DFT results

With DFT (r2SCAN), we obtain for Cu2O (Fd-3m, no. 227) a crystallographic density D_x of 3.24 g/cm³ and an E_coh of 3.82 eV atom⁻¹. In experiments on Cu2O (Pn-3m), the cohesive energy is 1094.4 kJ/mol (298.15 K, atomisation enthalpy at 298 K). In experiments on Cu2O (phase not stated), the density is 6 g/cm³ (cubic crystals). Calculations on Gd2NiSb2 (P6_3mc, no. 186) with DFT (r2SCAN) yield a largest atomic magnetic moment of 7.10 μB, a magnetization of 0.00 T, an abs(P(E_F)) of 0.0 % and an E(lowest non-FM order) − E(FM) of -4 meV per magnetic atom. Calculations on TiSb2O6 (P3) with r2SCAN+D4 yield a magnetic moment of 0.00 μB/atom. Calculations on Rb2AsTe3 (P2, no. 3) with r2SCAN+rVV10 yield an atomic volume of 39.1 Å³ per atom. Calculations on KLiMnTe2 (I-4m2, no. 119) with DFT (r2SCAN) yield a magnetic moment of 0.00 μB/atom. With DFT (r2SCAN), we obtain for SrGe2 (P4_2/mmc, no. 131) a formation energy from the elements of -0.51 eV atom⁻¹. With DFT (r2SCAN), we obtain for KIrF5 (C2/c) (remark: the magnetic order is undecided) a magnetic moment of 0.00 μB/atom. With hybrid DFT (HSE06), we obtain for Zn7In11Sn7P25 (P1, no. 1) a theoretical band-gap energy of 1.48 eV. With a learned potential, on a structure that the potential relaxed and DFT didn't, we obtain for Li4Ni3GaGe2 (R3m) a volume of the MLFF-optimized structure without DFT optimization of 12.11 Å³ per atom, a ΔE_f with both energy and relaxation from an ML potential instead of DFT of -0.367 eV atom⁻¹ and a ΔE_MLIP vs. competing phases (MLIP-relaxed, not DFT-relaxed) of 38 meV/atom. Calculations on Eu2BS3Br (Cc, no. 9) with r2SCAN+rVV10 yield an atomic volume of 23.9 Å³ per atom. Calculations on Sr2CuFeO4 (Fmmm, no. 69) with DFT (PBE) yield an atomic volume of 14.2 Å³ per atom. With r2SCAN+U, we obtain for MnCr2O6 (P2_1, no. 4) a formation energy from the elements of -1.99 eV atom⁻¹. With DFT (r2SCAN), we obtain for (NH4)2NaVF6 (Fm-3m) (remark: the magnetic order is undecided) a magnetic moment of 0.00 μB/atom. With r2SCAN+U, we obtain for KMoN2F4 (Cm) a formation energy from the elements of -1.97 eV atom⁻¹. Calculations on Ru2ClF5 (C2, no. 5) with r2SCAN+rVV10 yield a magnetic moment of 0.25 μB/atom. Calculations on Rb2AgSbI6 (P-3, no. 147) with r2SCAN+rVV10 yield an atomic volume of 40.8 Å³ per atom. With HSEsol, we obtain for wolframite-type GaTaO4 (P2/c) a theoretical minimum direct band gap of 5.42 eV, a theoretical SOC-corrected band gap of 5.21 eV, a crystallographic density D_x of 8.40 g/cm³ and an E_hull (compound itself excluded from the hull) of -20 meV/atom. Experimentally, it has a band gap of 4.61 eV (powder, diffuse reflectance). With DFT (r2SCAN), we obtain for UPS (P4/nmm) (remark: the magnetic order is undecided) a magnetic moment of 0.85 μB/atom. In experiments on it, the saturation moment per atom is 0.3467 μB (5 K, spontaneous moment from easy-axis magnetisation). With DFT (r2SCAN), we obtain for CsReI2Cl2 (C2/c, no. 15) a crystallographic density D_x of 4.64 g/cm³, an E_hull (compound itself excluded from the hull) of 308 meV/atom and an E_coh of 2.99 eV atom⁻¹. Calculations on Sr3NiFeO7 (I4mm, no. 107) with DFT (r2SCAN) yield a formation energy from the elements of -2.25 eV atom⁻¹. With r2SCAN with spin-orbit coupling, we obtain for ordered Rb0.5Na0.5InTe2 (I422, no. 97) (temperature: 300, doping: 20) an n-type conductivity mass at 300 K and a doping level of 10²⁰ cm⁻³ of 0.38 m0, an n-type PF_max (300 K, τ = 10 fs) of 2.2 μW/(cm K²), a maximum n-type power factor along the best axis at 300 K (τ = 10 fs) of 2.5 μW/(cm K²), a transport effective mass of holes for p = 10²⁰ cm⁻³ at 300 K of 1.06 m0, a maximum p-type power factor at 300 K (τ = 10 fs) of 10.3 μW/(cm K²) and a maximum p-type power factor along the best axis at 300 K (τ = 10 fs) of 11.5 μW/(cm K²). Calculations on LiAlSnSe4 (I-4, no. 82) with r2SCAN+rVV10 yield a formation energy from the elements of -0.87 eV atom⁻¹. Calculations on Ba2LaI7 (R-3m) with DFT (r2SCAN) yield an atomic volume of 75.2 Å³ per atom. Calculations on Lu4Zn15 (C2/m, no. 12) with DFT (r2SCAN) yield a G-modulus of 40 GPa and a Young modulus of 104 GPa. With DFT (PBE), we obtain for Ta5Nb5B7C3 (Amm2, no. 38) an atomic volume of 11.5 Å³ per atom. Calculations on half-Heusler ScNiSb (F-43m, no. 216) with DFT (r2SCAN) yield a crystallographic density D_x of 6.67 g/cm³, an E_hull (compound itself excluded from the hull) of -239 meV/atom and an E_coh of 4.73 eV atom⁻¹. Calculations on TlHg2ScF6 (Pmmm, no. 47) with r2SCAN+rVV10 yield an atomic volume of 17.1 Å³ per atom. With r2SCAN+U, we obtain for LiFeSiO4 (I-4) a largest atomic magnetic moment of 3.85 μB, a magnetization of 0.00 T and an E(lowest non-FM order) − E(FM) of -0.9 meV per magnetic atom. Calculations on α-Ta2C (P-3m1) with DFT (r2SCAN) yield a crystallographic density D_x of 14.99 g/cm³, an E_hull (compound itself excluded from the hull) of -126 meV/atom, an E_coh of 8.54 eV atom⁻¹ and a total density of states (TDOS) at E_F of 0.21 per eV per atom. Experimentally, it has a density of 15.1 g/cm³ (298 K). Experimentally, Ta2C (hexagonal) has a cohesive energy of 8.58 eV per atom (atomization energy from thermochemical data at 298 K). With DFT (r2SCAN), we obtain for TaCo3 (R-3m) an atomic volume of 11.8 Å³ per atom. Measurements on it find a volume of 12.21 Å³/atom (diffraction). With hybrid DFT (HSE06), we obtain for tavorite LiMg(SO4)F a theoretical minimum direct band gap of 8.24 eV, a crystallographic density D_x of 2.73 g/cm³ and an E_hull (compound itself excluded from the hull) of 9 meV/atom. With DFT (r2SCAN), we obtain for Na2AgPb (Cmcm, no. 63) a formation energy from the elements of -0.14 eV atom⁻¹.